First-principles data

crystal  space group  system  functional  remark  work function [eV]  expt.
Sc2 Se1 Te2  -  neutral Vac_Se in a sheet, 35-atom cell  GGA-PBEsol  doubtful  4.63  -
sudburyite (PdSb)  P63/mmc  (11-20) surface, 8.1 Å film  revPBE  -  4.59  -
Te4 Ti1 Zr1  -  Nb_Zr in a sheet, 25% Nb  GGA-PBE  -  4.77  -
Co1 Cu1 Ni1  -  thin (100)-oriented layer, about 12 Å thick ({0001} on the underlying hexagonal axes), with Ru for the outermost Co  GGA-PBEsol  -  5.48  -
orthorhombic Sn  Imma  (100) surface, 8.6 Å film  GGA-PBE  -  4.17  Sn (I41/amd): work function = 4.4 eV ((100) face)
ZrCS  C2/m  (010) surface, 7.2 Å film  GGA-PBE  -  3.87  -
WAs2  C2/m  (100) surface, 4.0 Å film  GGA-PBEsol  -  4.57  -
1T'-TaTe2  C2/m  sheet, 1 layer  LDA  -  4.84  -
2H-Ag  -  (0001) surface, 9.5 Å film  GGA-PBEsol  doubtful: the k-mesh, or the interpolation on it, may be too coarse  4.55  Ag (fcc, Fm-3m): work function = 4.26 eV
C49-TiSi₂  -  (001) surface, 3.6 Å film  GGA-PBE  -  4.13  TiSi2 (Fddd): work function = 3.95 eV
Hf3 S5 Se1  -  As_S (site 1 of 2) in a sheet, 20% As  HSE  doubtful  6.65  -
C  R-3m  sheet, 2 layers  rev-vdW-DF2  doubtful  4.42  C (graphene, P63/mmc): work function = 4.6 eV (monolayer)
rhombohedral Mo1 S1 Te1  R3m  atomically thin sheet, 2 layers  WC  doubtful  5.88  -
hexagonal C1 Ge3  P6̄m2  (112̄0) surface, 5.4 Å film  GGA-PBEsol  -  4.62  -
K2NiF4-type Sr₂CrO₄  -  (001) surface, 19.1 Å film  r²SCAN  -  3.16  -
monoclinic Ga4 Ni3  C2/m  (001) surface, 9.1 Å film  GGA-PBE  -  4.29  -
tetragonal As1 Cu1 P1 Y1  P4/nmm  (100) surface, 3.8 Å film  GGA-PBEsol  doubtful  4.35  -
α-Fe₂O₃  -  (0001) surface, 8.8 Å film  GGA-PBEsol  doubtful  3.76  work function = 5.4 eV (α, single crystal, (0001) face, polished and annealed)
Hf1 Se4 Ti1  -  atomically thin sheet  GGA-PBE  doubtful  5.26  -
Ge1 Sn2 Te6  -  atomically thin sheet  r2SCAN+D3(BJ)  -  5.24  -
CoPdGe2  P21  (001) surface, 9.7 Å film  GGA-PBEsol  -  4.54  -
CrNbC2  P-6m2  (11-20) surface, 8.7 Å film  r²SCAN  doubtful  3.81  -
2H-NbS2  P63/mmc  sheet, 4 layers  r2SCAN+D3(BJ)  -  6.26  -
monoclinic Ni1 Ru1 Si4  C2/m  (100) surface, 6.3 Å film  GGA-PBE  -  5.01  -